Relaxed structures from a DFT study of interstitial Co in PbZrO3 (Pbam)

They can include metastable forms and reference structures, such as a clean host or a free molecule. Learned potentials proposed many of the starting structures, and made any amorphous part.

A periodic cell (CoO96Pb32Zr32, charge +5, atomic moments summing to 1.9 μB), relaxed in r2SCAN:
161
Lattice="0 11.8259 -8.2202 0 -11.8259 -8.2202 -11.8314 0 -8.2202" pbc="T T T"
O -8.838 -0.088 -22.427
O -10.56 -1.864 -20.553
O -10.201 4.074 -20.547
Pb -10.665 1.472 -20.403
O -5.948 0.015 -18.732
O -9.041 0.084 -18.669
Zr -7.583 1.434 -18.554
Zr -10.41 -7.381 -18.495
Zr -10.343 -1.519 -18.494
Zr -10.397 4.447 -18.494
O -3.21 0.197 -18.348
O -11.571 2.741 -18.324
O -8.618 3.154 -18.295
O -9.009 -3.024 -18.195
O -6.062 -2.875 -18.21
O -5.628 2.73 -18.227
Pb -4.861 1.078 -17.067
Pb -10.577 -10.332 -16.49
Pb -7.271 -1.581 -16.495
O -4.804 -1.096 -16.458
O -7.105 1.144 -16.472
Pb -10.108 7.439 -16.454
Pb -7.669 -7.435 -16.421
O -10.029 -7.056 -16.434
O -7.702 -4.781 -16.435
Pb -10.109 -4.428 -16.434
O -10.681 -1.124 -16.438
Pb -10.618 1.495 -16.398
Pb -7.636 4.386 -16.445
O -10.017 4.738 -16.442
O -7.677 7.053 -16.441
O -11.745 -8.916 -14.651
O -8.719 -8.745 -14.614
O -9.098 -3.121 -14.63
O -3.12 -3.062 -14.639
O -6.16 -2.728 -14.631
O -11.637 2.805 -14.594
O -5.64 2.765 -14.623
O -3.073 2.772 -14.646
O -8.627 3.108 -14.601
O -9.097 8.702 -14.619
Co -4.363 1.49 -14.524
Zr -7.512 -10.37 -14.387
Zr -10.399 -7.38 -14.367
Zr -4.503 -7.377 -14.364
Zr -7.354 -4.454 -14.391
Zr -4.442 -1.591 -14.377
Zr -10.288 -1.47 -14.389
O -3.111 0.159 -14.4
Zr -7.49 1.461 -14.356
Zr -1.365 1.477 -14.379
Zr -10.401 4.429 -14.382
Zr -4.451 4.546 -14.363
Zr -7.363 7.359 -14.389
Zr -10.327 10.33 -14.397
O -11.732 -5.825 -14.269
O -8.806 -0.057 -14.298
O -11.816 5.897 -14.264
O -5.879 -5.858 -14.223
O -5.659 0.266 -14.212
O -5.912 5.915 -14.23
O -8.836 -5.92 -13.993
O -2.984 -5.891 -14.001
O -0.063 -0.056 -14.019
O -2.882 5.825 -14.015
O -8.869 5.909 -13.992
Pb -4.789 -10.314 -12.471
Pb -7.146 10.285 -12.545
Pb -10.061 -4.451 -12.376
O -4.645 -1.722 -12.354
Pb -10.064 7.348 -12.413
Pb -4.073 7.375 -12.383
O -7.244 -10.026 -12.326
O -4.3 -7.737 -12.31
Pb -7.702 -7.372 -12.321
Pb -1.796 -7.447 -12.335
Pb -4.131 -4.536 -12.333
O -1.587 -4.106 -12.333
O -7.549 -4.035 -12.335
O -10.533 -1.837 -12.336
Pb -1.155 -1.533 -12.316
Pb -10.716 1.476 -12.292
O -7.243 1.764 -12.328
O -1.355 1.832 -12.334
O -10.211 4.078 -12.323
O -4.303 4.112 -12.318
Pb -7.725 4.417 -12.297
O -7.585 7.781 -12.331
O -4.593 10.029 -12.34
Pb -7.123 -1.617 -12.154
Pb -1.746 4.426 -12.137
Pb -4.668 1.545 -11.77
O -8.9 -5.884 -10.667
O -0.086 -0.053 -10.666
O -8.932 5.95 -10.653
O -3.009 -5.879 -10.649
O -2.998 5.942 -10.624
O -5.95 0.003 -10.528
O -5.953 -5.967 -10.429
O -8.962 0.035 -10.385
O -3.073 0.096 -10.412
O -0.065 5.826 -10.423
O -5.977 5.886 -10.412
O -0.125 -6.037 -10.295
Zr -7.361 -4.48 -10.272
Zr -1.429 -4.447 -10.295
Zr -10.345 -1.496 -10.271
Zr -4.381 -1.502 -10.265
Zr -7.526 1.446 -10.271
Zr -1.524 1.453 -10.258
Zr -4.511 4.509 -10.265
Zr -7.386 7.368 -10.289
Zr -1.408 7.371 -10.263
Zr -4.449 10.191 -10.339
Zr -1.529 -10.344 -10.236
Zr -4.457 -7.361 -10.242
O -3.124 -3.078 -10.055
O -6.15 -2.783 -10.149
O -11.611 2.762 -10.054
O -5.669 2.767 -10.07
O -8.657 3.136 -10.053
O -2.735 3.132 -10.118
O -2.704 -8.655 -10.039
O -9.035 -3.052 -10.024
O -0.182 -2.848 -10.023
O -3.097 8.75 -10.034
O -0.147 8.942 -9.963
Pb -1.668 -7.322 -8.315
O -1.122 -10.692 -8.216
O -4.097 -6.99 -8.2
O -1.812 -4.79 -8.217
Pb -4.167 -4.39 -8.239
Pb -7.165 -1.521 -8.233
Pb -1.22 -1.517 -8.204
O -4.744 -1.241 -8.224
O -10.664 -1.105 -8.216
O -7.144 1.184 -8.21
O -1.173 1.169 -8.217
Pb -1.742 4.374 -8.191
O -4.138 4.765 -8.208
O -1.802 6.997 -8.216
Pb -4.162 7.344 -8.214
Pb -1.227 10.299 -8.231
Pb -4.756 1.468 -8.122
O -3.197 -3.166 -6.351
O -0.237 -2.779 -6.383
O -2.774 3.103 -6.362
O -0.189 8.978 -6.446
O -6.197 -2.756 -6.307
O -5.734 2.803 -6.33
Zr -1.398 -4.462 -6.159
Zr -4.371 -1.482 -6.189
Zr -1.537 1.468 -6.153
Zr -1.407 7.354 -6.166
O -2.953 -0.019 -6.058
O -5.899 0.019 -5.868
O 0.001 0.001 -5.792
Pb -1.141 -1.492 -4.2
O -1.618 -4.117 -4.105
O -1.367 1.806 -4.088
O -0.112 -0.062 -2.418

A periodic cell (CoO48Pb16Zr16, charge +3, atomic moments summing to 2 μB), relaxed in r2SCAN:
81
Lattice="-5.9157 0 8.2202 5.9157 0 8.2202 0 11.8259 0" pbc="T T T"
O -0.141 8.993 1.673
O 0.158 2.852 1.907
Zr -1.425 7.371 2.047
Zr 1.426 4.497 2.105
Zr 1.44 10.281 2.094
O 0.035 5.966 2.25
O -0.007 11.807 2.437
Pb 1.169 1.474 4.003
O -1.334 1.839 4.094
O 1.622 4.052 4.138
Pb -1.785 4.44 4.106
Pb 1.784 7.388 4.113
O -1.623 7.777 4.078
O 1.333 9.991 4.121
Pb -1.171 10.35 4.214
O 0.007 0.024 5.779
O -2.953 5.906 5.787
O 2.961 5.912 5.824
O -0.035 5.865 5.964
O 2.958 -0.001 6.089
Zr -1.441 1.548 6.121
Zr -1.428 7.332 6.11
Zr 4.367 1.446 6.169
Zr 1.425 4.459 6.169
Zr 1.548 10.381 6.167
O -2.76 3.114 6.327
O -3.173 8.696 6.319
O -0.162 8.979 6.305
O -2.954 11.818 6.332
O 0.138 2.838 6.543
O 3.054 3.011 6.497
O 2.852 8.807 6.489
Co -2.959 0.002 8.217
O -1.494 1.139 8.219
O 4.749 1.241 8.22
Pb 1.439 1.609 8.213
Pb -4.836 1.94 8.219
Pb -1.758 4.324 8.216
Pb 4.128 4.397 8.217
O -4.24 4.571 8.218
O 1.768 4.814 8.217
O 4.146 7.016 8.218
O -1.674 7.261 8.217
Pb 1.786 7.432 8.219
Pb -4.159 7.504 8.219
Pb -1.084 9.885 8.216
Pb 4.479 10.224 8.222
O 1.165 10.584 8.217
O -4.424 10.692 8.216
O 0.141 2.837 9.886
O 3.06 3.019 9.944
O 2.857 8.815 9.941
O -2.963 0.011 10.103
O -2.743 3.135 10.119
O -3.156 8.716 10.107
O -0.159 8.98 10.128
O 2.957 0.002 10.35
Zr 4.367 1.447 10.271
Zr -1.434 1.552 10.318
Zr 1.423 4.46 10.265
Zr -1.427 7.334 10.325
Zr 1.547 10.383 10.267
O -0.046 5.856 10.467
O -2.964 5.923 10.648
O 2.955 5.915 10.612
O 0.007 0.027 10.658
Pb -1.175 10.347 12.213
O -1.334 1.839 12.345
O 1.617 4.049 12.297
Pb -1.786 4.436 12.314
Pb 1.783 7.39 12.337
O 1.332 9.99 12.312
Pb 1.174 1.477 12.441
O -1.619 7.78 12.358
O -0.007 11.804 14
O 0.048 5.976 14.19
Zr 1.426 4.494 14.33
Zr 1.433 10.277 14.337
Zr -1.424 7.369 14.39
O 0.154 2.852 14.532
O -0.143 8.993 14.771

A periodic cell (CoO48Pb16Zr16, charge +1, atomic moments summing to 2 μB), relaxed in r2SCAN with forces of up to 0.22 eV/Å left:
81
Lattice="-5.9157 0 8.2202 5.9157 0 8.2202 0 11.8259 0" pbc="T T T"
O 0.204 2.781 1.795
O -0.115 8.949 1.846
Zr 1.427 4.394 2.009
Zr -1.42 7.372 2.03
O 0.024 5.901 2.19
O -0.05 11.796 2.38
Pb 1.634 7.496 3.534
Pb -1.163 10.36 4.047
Pb 1.125 1.48 4.081
O -1.327 1.845 4.077
O 1.655 4.068 4.073
Pb -1.83 4.37 4.077
O -1.617 7.705 4.093
O 1.328 10.035 4.055
O -2.953 5.89 5.803
O -0.011 11.814 5.764
O 3.001 5.836 5.874
O 0.054 5.956 6.042
O -2.976 11.814 5.98
O 2.985 11.791 5.998
Zr -1.553 1.452 6.136
Zr 4.379 1.465 6.125
Zr 1.454 4.393 6.135
Zr -1.468 7.381 6.143
Co 1.364 7.385 6.147
Zr -4.406 10.37 6.129
Zr 1.522 10.382 6.123
O 0.17 2.806 6.33
O -3.195 8.696 6.313
O 2.745 8.721 6.317
O 3.102 3.042 6.392
O -2.791 3.076 6.361
O -0.167 8.983 6.352
Pb -4.191 7.409 8.119
O -1.171 1.132 8.184
O 4.725 1.117 8.189
Pb -4.717 1.528 8.156
Pb 1.213 1.508 8.154
Pb -1.758 4.397 8.177
Pb 4.146 4.422 8.151
O 1.751 4.672 8.212
O -4.15 4.761 8.187
O -1.802 7.067 8.186
O 4.189 7.094 8.217
Pb -1.178 10.308 8.223
Pb 4.677 10.254 8.194
O -4.767 10.671 8.177
O 1.172 10.721 8.193
Pb 1.661 7.269 8.749
O -0.107 8.93 9.947
O 0.208 2.756 10.037
O -2.748 3.109 9.996
O -3.122 8.761 10.022
O 3.192 3.14 10.068
O 2.869 8.839 10.095
Zr 4.374 1.465 10.227
Zr -4.381 10.431 10.22
O -2.986 0.044 10.342
Zr -1.532 1.466 10.254
Zr 1.42 4.361 10.268
O -0.005 5.874 10.309
Zr -1.42 7.37 10.256
Zr 1.529 10.39 10.262
O 2.894 0.069 10.427
O 2.895 5.968 10.538
O -2.946 5.884 10.55
O -0.052 11.779 10.634
Pb 1.149 1.425 12.286
O -1.355 1.852 12.3
O 1.646 4.082 12.31
Pb -1.831 4.474 12.269
O -1.571 7.686 12.28
O 1.294 9.98 12.303
Pb 1.792 7.397 12.419
Pb -1.183 10.327 12.374
O 0.002 0.009 13.964
O 0.049 5.97 14.241
Zr -1.476 7.367 14.349
Zr 1.403 4.437 14.356
O 0.15 2.839 14.612
O -0.245 9.038 14.563

A periodic cell (CoO48Pb16Zr16, charge -1), relaxed in r2SCAN with forces of up to 0.12 eV/Å left:
81
Lattice="-5.9157 0 8.2202 5.9157 0 8.2202 0 11.8259 0" pbc="T T T"
O 0.062 2.851 1.66
O -0.066 8.833 1.815
Zr -1.441 7.363 2.057
O -0.243 5.728 2.289
O -0.093 11.697 2.286
O 1.216 4.13 4.023
Pb -1.233 4.412 4.041
Pb 1.764 7.338 3.966
O -1.191 1.804 4.088
O -1.703 7.666 4.106
O 1.326 9.93 4.118
Pb -1.175 10.426 4.089
Pb 1.246 1.606 4.243
O 2.891 0.052 5.846
O -0.056 11.707 5.801
O 2.755 6.053 5.889
O -2.934 11.799 5.932
O -3.133 6.02 6.006
Zr -1.5 1.436 6.14
O 3.079 3.069 6.105
Zr 1.551 4.444 6.092
O -0.188 5.74 6.052
Zr -1.428 7.415 6.135
Zr -4.348 10.369 6.128
Zr 4.376 1.466 6.174
Zr 1.566 10.373 6.151
O 0.258 2.699 6.263
O -2.829 3.011 6.274
O -3.028 8.799 6.32
Zr -4.367 4.402 6.359
O 2.903 8.847 6.532
O -0.061 8.889 6.453
O 4.258 1.183 8.216
O -1.273 1.268 8.218
Pb -4.779 1.47 8.22
Pb 1.309 1.743 8.216
Co -2.662 2.828 8.218
O 1.469 4.43 8.218
Pb 4.624 4.491 8.218
Pb -1.101 4.803 8.218
O -4.971 5.128 8.217
O 4.204 6.99 8.219
O -1.672 7.164 8.218
Pb 1.798 7.524 8.212
Pb -4.202 7.586 8.21
Pb -1.12 10.233 8.21
Pb 4.79 10.24 8.21
O -4.582 10.425 8.218
O 1.227 10.693 8.22
O 2.896 8.838 9.913
O -0.072 8.902 9.991
Zr -4.368 4.405 10.076
O -3.044 8.784 10.126
O 0.253 2.704 10.171
O -2.84 3.001 10.162
Zr -1.5 1.436 10.295
Zr 4.376 1.463 10.26
O 3.074 3.06 10.333
Zr 1.55 4.442 10.345
Zr -1.429 7.416 10.299
Zr -4.35 10.367 10.305
Zr 1.567 10.37 10.284
O -0.181 5.745 10.384
O -3.126 6.01 10.436
O -2.92 11.784 10.502
O 2.901 0.042 10.594
O 2.764 6.044 10.556
O -0.039 11.723 10.649
Pb 1.246 1.599 12.184
O -1.193 1.805 12.349
O -1.702 7.663 12.331
O 1.324 9.927 12.32
Pb -1.175 10.428 12.335
O 1.218 4.135 12.413
Pb -1.231 4.412 12.392
Pb 1.765 7.33 12.46
O -0.248 5.724 14.149
O -0.102 11.689 14.156
Zr -1.442 7.361 14.378
O -0.057 8.823 14.627
O 0.067 2.848 14.776

A periodic cell (CoO48Pb16Zr16, charge -3), relaxed in r2SCAN:
81
Lattice="-5.9157 0 8.2202 5.9157 0 8.2202 0 11.8259 0" pbc="T T T"
O -0.335 9.163 1.932
O 0.11 6.05 2.1
O 0.177 2.83 2.216
O -0.005 0.056 2.374
Pb 1.216 1.659 4.021
Pb -1.8 4.367 3.992
O -1.687 7.797 4.001
O -1.581 1.8 4.129
O 1.687 4.062 4.102
O 1.394 10.133 4.072
Pb -1.153 10.378 4.088
Pb 1.793 7.418 4.167
O 0.018 0.071 5.792
O -2.849 5.924 5.817
O 2.994 5.914 5.835
O 0.135 6.029 5.86
O -2.97 0 6.047
Zr -1.346 7.447 6.024
Zr 1.425 4.458 6.135
O -0.205 9.168 6.149
Zr 1.522 10.433 6.114
O 2.959 0.041 6.228
Zr -1.535 1.436 6.163
O 0.197 2.817 6.24
O -3.162 8.761 6.171
Zr -4.399 10.383 6.157
Zr -4.38 4.54 6.321
O 3.164 3.14 6.385
O 2.723 8.749 6.359
O -2.851 3.003 6.499
Co -2.662 6.193 7.739
O -1.316 7.541 8.112
O -1.113 1.173 8.215
O 4.745 1.38 8.219
Pb 1.206 1.53 8.191
Pb -4.687 1.752 8.193
Pb 4.202 4.375 8.23
O 1.636 4.731 8.215
O 4.099 7.156 8.181
Pb 1.708 7.454 8.176
Pb -1.257 10.112 8.213
Pb 4.692 10.379 8.165
O -4.779 10.611 8.189
O 1.111 10.605 8.194
O -5.067 4.052 8.251
Pb -1.514 4.161 8.315
Pb -4.617 7.417 8.393
O -2.831 3.034 9.948
O 2.675 8.705 10.018
O 3.149 3.124 10.06
O -3.244 8.701 10.085
O 0.222 2.799 10.224
Zr -4.378 4.513 10.185
Zr -1.584 7.275 10.158
Zr 4.451 7.424 10.223
O -0.302 9.064 10.159
Zr -4.412 10.399 10.244
Zr 1.488 10.39 10.243
Zr -1.505 1.409 10.284
Zr 4.391 1.478 10.287
Zr 1.411 4.491 10.302
O -2.93 11.784 10.291
O 2.978 11.792 10.26
O -0.039 5.913 10.415
O 3.022 5.884 10.544
O 0.009 0.017 10.603
O -2.947 5.875 11.008
Pb -1.165 10.223 12.219
O -1.562 1.761 12.295
O -1.625 7.769 12.318
O 1.313 10.001 12.293
Pb 1.226 1.657 12.438
O 1.756 4.155 12.361
Pb 1.785 7.55 12.383
Pb -1.742 4.461 12.471
O -0.014 0.021 14.027
Zr -1.502 1.478 14.339
O 0.224 2.776 14.272
O 0.033 5.968 14.254
Zr -1.421 7.418 14.343
O -0.265 9.097 14.487

A periodic cell (CoO96Pb32Zr32, charge -3), relaxed in r2SCAN:
161
Lattice="0 11.8259 -8.2202 0 -11.8259 -8.2202 -11.8314 0 -8.2202" pbc="T T T"
O -8.91 0.011 -22.525
O -11.812 0.027 -22.251
O -10.138 4.056 -20.553
O -10.494 -1.825 -20.549
Pb -10.681 1.465 -20.504
O -5.956 -0.015 -18.847
O -11.694 5.999 -18.781
O -8.903 0.01 -18.559
Zr -10.413 -7.373 -18.47
Zr -10.336 -1.461 -18.51
Zr -7.44 1.457 -18.488
Zr -10.389 4.433 -18.505
O -6.167 -2.769 -18.374
O -11.599 2.779 -18.382
O -11.645 -8.994 -18.264
O -9.088 -3.087 -18.243
O -5.751 2.821 -18.215
O -8.68 3.099 -18.202
Pb -10.113 -4.373 -16.459
Pb -10.663 -10.324 -16.436
Pb -7.577 -7.437 -16.428
O -10.144 -7.065 -16.434
O -7.72 -4.748 -16.438
Pb -7.165 -1.464 -16.448
O -4.766 -1.161 -16.433
O -10.677 -1.09 -16.446
O -7.074 1.116 -16.425
O -1.179 1.177 -16.429
Pb -10.586 1.465 -16.443
Pb -4.71 1.559 -16.401
Pb -7.659 4.374 -16.423
O -10.08 4.803 -16.444
O -7.727 7.057 -16.434
Pb -10.116 7.423 -16.42
O -10.702 10.575 -16.442
Pb -4.639 -4.417 -16.223
O -9.088 -3.098 -14.661
O -8.7 3.094 -14.681
O -11.652 -8.996 -14.598
O -8.655 -8.687 -14.584
O -5.75 2.859 -14.608
O -2.779 3.071 -14.587
O -9.107 8.711 -14.608
O -3.255 -3.145 -14.496
O -0.307 -2.771 -14.463
O -6.243 -2.693 -14.467
O -11.58 2.733 -14.479
Zr -7.455 -10.363 -14.361
Zr -10.405 -7.387 -14.395
Zr -7.39 -4.413 -14.362
Zr -10.319 -1.469 -14.378
Zr -4.42 -1.439 -14.359
Zr -1.539 1.429 -14.375
Zr -7.442 1.479 -14.362
Zr -10.418 4.44 -14.372
Zr -7.36 7.376 -14.374
Zr -10.317 10.364 -14.386
O -5.83 -5.809 -14.327
O -2.913 -0.075 -14.283
O -8.885 0.007 -14.324
Zr -4.506 4.486 -14.334
O -11.789 -5.883 -14.193
O -5.933 5.924 -14.235
O -2.901 5.877 -14.068
O -8.855 -5.905 -13.995
O -5.928 0.026 -14.027
O -8.913 5.911 -14.014
O -2.976 -5.961 -13.636
Pb -1.203 -1.638 -12.508
Pb -4.721 -10.219 -12.439
Pb -7.715 -7.449 -12.374
Pb -7.076 -1.45 -12.389
Pb -10.663 1.501 -12.358
Pb -1.826 4.394 -12.382
Pb -10.074 7.383 -12.36
O -4.641 9.996 -12.35
O -7.395 -10.038 -12.293
O -4.3 -7.786 -12.293
Pb -10.045 -4.477 -12.286
O -7.547 -4.075 -12.316
O -1.637 -4.074 -12.315
O -10.422 -1.772 -12.347
O -4.622 -1.788 -12.307
O -7.376 1.812 -12.341
O -1.374 1.825 -12.329
O -10.176 4.083 -12.324
O -4.22 4.134 -12.289
Pb -4.078 7.536 -12.262
O -7.574 7.736 -12.335
Pb -7.068 10.373 -12.261
Pb -1.775 -7.354 -12.201
Pb -4.143 -4.419 -12.249
Pb -4.709 1.643 -12.151
Pb -7.721 4.426 -12.242
O -8.848 -5.936 -10.672
O -8.901 5.943 -10.656
O -2.95 -5.934 -10.577
O -5.971 -0.025 -10.588
O -0.001 0.004 -10.626
O -11.799 0.064 -10.637
O -2.872 5.946 -10.624
O 0.001 -5.897 -10.464
O -5.907 -5.902 -10.391
O -2.998 0.03 -10.399
O -5.936 5.913 -10.372
Zr -1.322 7.433 -10.398
Zr -1.543 -10.372 -10.261
Zr -4.511 -7.384 -10.268
Zr -7.352 -4.456 -10.267
Zr -1.426 -4.434 -10.291
Zr -10.279 -1.444 -10.29
Zr -4.399 -1.43 -10.27
O -8.903 0.055 -10.337
Zr -1.53 1.434 -10.276
Zr -7.448 1.485 -10.275
O -5.667 2.733 -10.323
Zr -7.361 7.392 -10.281
O -3.13 8.78 -10.27
Zr -4.386 10.366 -10.26
O -8.647 3.168 -10.076
Zr -4.398 4.54 -10.101
O -2.78 -8.741 -9.997
O -9.088 -3.109 -10.039
O -3.165 -3.087 -10.045
O -6.114 -2.844 -9.988
O -0.18 -2.83 -9.99
O -2.812 3.028 -10.005
Co -2.685 6.217 -8.699
O -1.323 7.543 -8.309
Pb -1.799 -7.448 -8.18
O -4.163 -7.096 -8.189
O -1.782 -4.748 -8.235
Pb -4.184 -4.343 -8.218
Pb -7.094 -1.536 -8.22
Pb -1.225 -1.532 -8.224
O -4.737 -1.216 -8.216
O -1.151 1.124 -8.209
O -7.103 1.384 -8.206
Pb -4.715 1.724 -8.232
O -5.041 4.028 -8.168
Pb -1.249 10.111 -8.214
Pb -1.532 4.186 -8.127
O -0.166 -2.83 -6.481
O -3.171 -3.088 -6.406
O -6.125 -2.847 -6.445
O -2.781 3.075 -6.415
Zr -1.6 7.253 -6.268
Zr -1.411 -4.453 -6.201
Zr -4.401 -1.438 -6.175
Zr -4.399 4.491 -6.23
Zr -1.52 1.429 -6.14
O -2.987 0.018 -6.016
O -5.682 2.748 -6.038
O -0.068 5.862 -6.024
O -5.979 -0.041 -5.832
O -0.017 -0.021 -5.797
O -1.632 -4.003 -4.207
O -1.39 1.781 -4.097
Pb -1.193 -1.449 -3.996
O -2.947 -0.017 -2.164
O -0.215 -2.647 -2.053

A periodic cell (CoO48Pb16Zr16, charge -3), relaxed in r2SCAN:
81
Lattice="-5.9157 0 8.2202 5.9157 0 8.2202 0 11.8259 0" pbc="T T T"
O -0.015 3.036 1.818
O -0.246 9.056 1.91
Zr 1.424 4.443 2.015
Zr -1.403 7.398 2.026
Zr -1.495 1.498 2.079
O 0.154 6.079 2.194
Zr 1.583 10.426 2.202
O 0.021 0.048 2.39
O -1.901 1.752 4.078
O 1.729 4.229 4.083
Pb -1.816 4.432 4.128
Pb 1.73 7.394 4.066
O -1.639 7.771 4.107
O 1.024 9.711 4.129
Pb -1.234 10.219 4.08
Pb 1.198 1.458 4.153
O 0.029 0.058 5.759
O -2.886 5.863 5.75
O 3.086 5.825 5.87
O 0.109 6.055 6.005
Zr 1.583 10.438 6.045
Zr 4.255 1.336 6.084
Zr -1.515 1.497 6.125
O -2.959 0.013 6.207
Zr 1.401 4.449 6.159
Zr -1.402 7.42 6.176
Zr -4.382 10.36 6.226
O -0.051 3.066 6.291
O -3.177 8.695 6.347
O 2.764 8.74 6.294
O 3.019 2.99 6.412
O -0.231 9.059 6.363
O -2.894 3.04 6.499
O 2.939 11.773 6.879
O -1.112 1.149 8.12
Pb -4.71 1.436 8.061
Pb 4.159 4.226 8.133
O 4.793 1.234 8.23
Pb -1.761 4.368 8.222
O -4.22 4.887 8.185
O 1.767 4.881 8.189
O 4.156 7.107 8.216
O -1.774 7.17 8.216
Pb 1.733 7.487 8.161
Pb -1.258 10.385 8.18
O 1.063 10.604 8.19
Pb 1.418 1.253 8.338
Pb -4.192 7.504 8.291
Pb 4.617 10.482 8.341
O -4.683 10.604 8.279
O -2.907 3.03 9.866
O 3.009 3.012 9.882
O -0.046 3.164 9.999
O 2.732 8.713 10.037
Zr -1.452 1.556 10.14
O -0.238 9.104 10.116
O 3.065 11.739 10.081
O -2.789 11.766 10.061
Zr 1.439 4.473 10.231
O -3.213 8.669 10.179
Zr -1.394 7.392 10.268
Zr 1.496 10.364 10.282
O 0.291 0.3 10.414
O 0.187 6.12 10.402
O -2.783 5.805 10.513
O 3.062 5.875 10.68
Co -2.619 0.254 11.969
O -1.373 1.757 12.256
O 1.685 4.066 12.298
Pb -1.804 4.499 12.332
Pb 1.833 7.385 12.346
O -1.634 7.654 12.328
O 1.554 10.247 12.329
Pb 1.229 1.417 12.413
Pb -1.245 10.129 12.483
O 0.069 0.083 14.198
O 0.091 5.995 14.166
Zr 1.405 4.427 14.374
Zr -1.411 7.355 14.406
O 0.072 2.9 14.521
O -0.177 9.014 14.5

A periodic cell (CoO96Pb32Zr32, charge -3), relaxed in r2SCAN:
161
Lattice="0 11.8259 -8.2202 0 -11.8259 -8.2202 -11.8314 0 -8.2202" pbc="T T T"
O -11.602 0.195 -22.426
O -10.241 -1.724 -20.55
O -10.195 4.076 -20.573
Pb -10.696 1.385 -20.499
O -5.883 0.034 -18.839
O -11.768 0.057 -18.775
O -11.793 5.967 -18.674
O -11.752 -5.846 -18.637
O -8.865 -0.004 -18.597
Zr -10.395 -7.397 -18.488
Zr -10.294 -1.488 -18.482
Zr -4.384 -1.457 -18.472
Zr -7.456 1.452 -18.481
Zr -10.442 4.435 -18.516
O -11.692 -8.938 -18.297
O -6.127 -2.796 -18.26
O -5.739 2.847 -18.277
O -11.729 2.862 -18.32
O -8.709 3.088 -18.269
O -9.089 -3.138 -18.25
Pb -10.662 1.491 -16.557
O -10.027 -6.954 -16.45
Pb -7.662 4.344 -16.452
O -10.074 4.796 -16.459
Pb -10.568 -10.384 -16.389
Pb -7.639 -7.491 -16.426
O -7.696 -4.769 -16.446
Pb -10.096 -4.404 -16.437
Pb -7.068 -1.502 -16.376
O -10.638 -1.165 -16.432
O -4.717 -1.176 -16.409
O -7.112 1.165 -16.437
Pb -4.679 1.511 -16.419
O -7.687 7.054 -16.442
Pb -10.098 7.439 -16.439
O -11.716 -8.846 -14.777
O -2.821 3.087 -14.768
O -8.752 -8.787 -14.675
O -5.802 2.909 -14.682
O -8.704 3.108 -14.691
O -9.096 8.686 -14.657
O -9.069 -3.113 -14.592
O -6.126 -2.817 -14.634
O -0.194 -2.787 -14.609
O -2.851 -0.012 -14.596
O -11.705 2.889 -14.624
O -3.188 -3.125 -14.505
Zr -1.466 1.549 -14.515
Zr -7.432 -10.357 -14.393
Zr -10.398 -7.358 -14.399
Zr -4.48 -7.399 -14.405
Zr -7.321 -4.455 -14.401
Zr -10.31 -1.475 -14.41
Zr -7.454 1.471 -14.355
Zr -10.402 4.429 -14.398
Zr -4.494 4.464 -14.4
Zr -7.348 7.385 -14.384
Zr -10.289 10.365 -14.364
O -8.928 0.041 -14.273
O -8.732 11.717 -14.28
O -11.759 -5.825 -14.233
O -5.814 -5.834 -14.227
Zr -4.346 -1.406 -14.229
O -11.744 5.982 -14.23
O -5.858 5.99 -14.238
O -2.853 -6.002 -14.078
O -8.81 -5.944 -14.003
O -11.816 0.022 -13.977
O -5.959 -0.01 -14.043
O -8.833 5.898 -13.985
O -2.888 5.883 -14.018
Co -2.658 0.275 -12.681
Pb -4.173 -4.449 -12.373
O -1.349 1.747 -12.406
Pb -7.13 10.341 -12.363
Pb -4.771 -10.345 -12.283
O -7.271 -10.024 -12.32
O -4.206 -7.728 -12.334
Pb -7.729 -7.391 -12.29
Pb -1.783 -7.337 -12.327
Pb -10.03 -4.429 -12.345
O -1.647 -4.164 -12.325
O -7.53 -4.073 -12.336
O -4.908 -2.119 -12.314
O -10.461 -1.819 -12.333
Pb -7.149 -1.59 -12.332
Pb -10.454 1.382 -12.33
Pb -4.748 1.471 -12.266
O -7.699 1.809 -12.322
O -10.146 4.06 -12.334
O -4.216 4.151 -12.339
Pb -7.725 4.423 -12.341
Pb -1.823 4.497 -12.316
Pb -10.016 7.38 -12.317
Pb -4.109 7.422 -12.323
O -7.558 7.796 -12.328
O -4.57 10.004 -12.321
Pb -1.252 -1.675 -12.223
O -8.85 -5.936 -10.674
O -11.813 0.024 -10.727
O -8.83 5.899 -10.705
O -2.87 -5.98 -10.573
O -5.931 0.008 -10.609
O -2.885 5.853 -10.625
O -5.881 -5.891 -10.469
Zr -4.333 -1.389 -10.393
O -8.94 0.046 -10.377
O -5.868 5.971 -10.435
Zr -4.478 -7.377 -10.266
Zr -1.406 -4.453 -10.258
Zr -7.328 -4.447 -10.269
Zr -10.313 -1.476 -10.276
Zr -1.662 1.333 -10.345
Zr -7.451 1.478 -10.274
Zr -4.52 4.439 -10.274
Zr -7.332 7.391 -10.274
Zr -1.426 7.391 -10.265
O -9.073 -3.112 -10.073
O -3.147 -3.064 -10.112
O -0.2 -2.788 -10.132
O -3.191 8.692 -10.062
O -0.216 9.042 -10.097
O -6.115 -2.831 -10.024
O -5.834 2.906 -10.023
O -2.858 2.994 -9.988
O -2.819 -8.788 -9.937
O -8.716 3.098 -9.943
O -2.988 -0.047 -9.546
O -1.085 -10.744 -8.316
Pb -1.753 -7.421 -8.264
Pb -4.191 -4.309 -8.271
Pb -7.141 -1.517 -8.255
Pb -1.782 4.302 -8.272
O -4.177 -6.965 -8.228
O -1.771 -4.689 -8.219
Pb -1.357 -1.378 -8.192
O -10.654 -1.167 -8.243
O -4.838 -1.234 -8.202
O -7.137 1.132 -8.216
O -1.086 1.12 -8.199
Pb -4.596 1.376 -8.197
O -4.162 4.824 -8.238
O -1.77 7.134 -8.213
Pb -4.186 7.489 -8.167
Pb -1.248 10.356 -8.183
O -2.851 3 -6.553
O -3.196 -3.127 -6.385
O -6.178 -2.76 -6.319
O -0.204 -2.786 -6.269
O -5.809 2.909 -6.341
Zr -1.415 -4.426 -6.165
Zr -4.406 -1.468 -6.159
O -2.902 -0.063 -6.166
Zr -1.497 1.475 -6.151
Zr -1.402 7.368 -6.172
O -5.826 0.081 -5.793
O -1.664 -4.093 -4.102
Pb -1.126 -1.495 -4.13
O -1.505 1.872 -4.136
O -2.941 -0.016 -2.169
Zr -1.508 1.473 -2.111
